First-principles data

We ran PBE on delta-WN (P-6m2, no. 187) and found that its V/N is 10.4 Å³/atom. Measurements on WN (P-6m2) find a volume of 10.23 Å³/atom (diffraction).
We ran PW91 on KLiTe2 (P6_3/mmc, no. 194) (remark: doubtful: the gap is so narrow that the bands may be crossed or inverted) and found that its calculated minimum vertical band gap is 0.042 eV.